Compound; Space group; Case; experiment; Method; Remark; Result
Cu3In2GaSe6; P-4m2; +1% biaxial strain in the (001) plane; -; revPBE+D3(BJ); -; "elastic strain energy 0.355 meV per atom; direction-averaged in-plane stress σip (positive for tension) 0.597 GPa"
zinc-blende ZnS; F-43m, #216; -; volume 19.78 Å³/atom (diffraction); DFT (LDA); -; V/N 18 Å3/atom
tetragonal HgGeF₆; P4/mmm, #123; -; -; PBE+D3(BJ); -; ΔEf -1.8 eV/atom
tantalum disulfide; -; freestanding sheet, -0.8% biaxial strain in its plane; -; DFT (LDA); -; near-Fermi-level density of states (DOS, window half-width ≈ 0.2 eV) 0.691 states/eV per atom
hexagonal platinum digermanide; P6/mmm, #191; -; -; DFT (r2SCAN); doubtful: it includes the strain energy of another functional's geometry; ΔE (vs. Pnnm phase) 723.7 meV per atom
zinc-blende gallium antimonide; F-43m, #216; -; highest zone-centre phonon 226 cm⁻¹ (by Raman scattering, on a bulk sample); DFT-PBEsol; without LO-TO splitting; highest optical phonon frequency at Γ 220 1/cm
hexagonal TlGaSSe; P-6m2, #187; -; -; rVV10; -; lowest zone-centre optic mode frequency (negative when imaginary) 16.41 1/cm
cubic BaSnO3; Pm-3m; -; -; PW91; -; lowest zone-centre optic mode frequency (negative when imaginary) 118.3 1/cm
monoclinic Na₂Au₂PbGe; Cm, #8; +3% biaxial strain in the (001) plane; -; DFT-PBE; -; V/N 24 Å3/atom
monoclinic Ti₄Cr₃N₇; C2/m, #12; on the lattice of Zr4Cr3N7; -; DFT-PBEsol; -; "average nearest-neighbor distance 2.109 Å; mean bond length between the Ti site and its 6 nearest neighbours 2.207 Å"
hexagonal bismuth tellurochloride; P6₃mc, #186; +3% biaxial strain in the (0001) plane; unstrained BiTeCl (polar hexagonal layered, P63mc): band gap 0.7 eV (optical spectroscopy); GW (G₀W₀@PBE); -; theoretical smallest valence-to-conduction band gap at the same k-point 1.463 eV
Cu2O; Pn-3m; -1.2% biaxial strain in the (001) plane; unstrained Cu2O (Pn-3m): volume 12.96 Å³/atom (diffraction); MS2; -; V/N 13 Å3/atom
rhombohedral octalithium stannate; R-3, #148; -; -; PET-OMat-S+D3(BJ) (machine-learned potential); without LO-TO splitting; highest optical phonon frequency at Γ 665 1/cm
trigonal tellurium; P3₁21, #152; -; volume 33.94 Å³/atom (diffraction); r2SCAN+D4; -; V/N 35 Å3/atom
tetragonal nickel gallate; I4/mmm, #139; -; -; DFT (r2SCAN); -; "near-Fermi-level density of states (DOS, window half-width ≈ 0.2 eV) 0.129 states/eV per atom; spin polarization ratio near the Fermi energy 63.25 %; highest spin magnetic moment among all atomic sites 1.409 Bohr magnetons"
monoclinic barium dititanate; C2/m, #12; +3% biaxial strain in the (001) plane, other dimensions held; -; DFT-PBE; doubtful; elastic strain energy 22.35 meV per atom
tetragonal GdPd₄B₄; P4₂/nmc, #137; -; -; PBE+U; -; V/N 12 Å3/atom
orthorhombic FeNiSSe; Pmm2, #25; +2% biaxial strain in the (001) plane; -; rev-vdW-DF2; -; V/N 18 Å3/atom
Al2NP; P3m1; -; -; MACE-MPA-0 (machine-learned potential); -; "shear modulus (VRH average) 54.36 GPa; VRH Young's modulus 141.4 GPa; second-order elastic constant C11 175.1 GPa; second-order elastic constant C12 84.07 GPa; second-order elastic constant C13 74.49 GPa; second-order elastic constant C33 255.9 GPa"
TaReS2Se2; P-6m2; -; -; DFT (LDA); doubtful: it includes the strain energy of another functional's geometry; ΔEf -0.6 eV/atom
tetragonal SrCaHf₂O₆; P4/mmm, #123; at 4 GPa; -; DFT (LDA); -; ΔV/V0 -1.982 %
B2 IrAl; -; -2% uniaxial strain along [111]; -; DFT (r2SCAN); doubtful; near-Fermi-level density of states (DOS, window half-width ≈ 0.2 eV) 0.208 states/eV per atom
monoclinic titanium orthosilicate; C2, #5; -; -; DFT-PBEsol; -; "a 5.598 Å; lattice parameter b 9.696 Å; c-axis length 9.092 Å; mass per unit volume 1.883 g/cm3; average nearest-neighbor distance 1.666 Å; conventional-cell β 90.00 degrees"
La2GeI2; R-3m; -; -; r2SCAN+D3(BJ); -; "shear modulus (VRH average) 14.15 GPa; VRH Young's modulus 35.37 GPa; second-order elastic constant C11 61.08 GPa; second-order elastic constant C12 16.40 GPa; second-order elastic constant C13 10.77 GPa"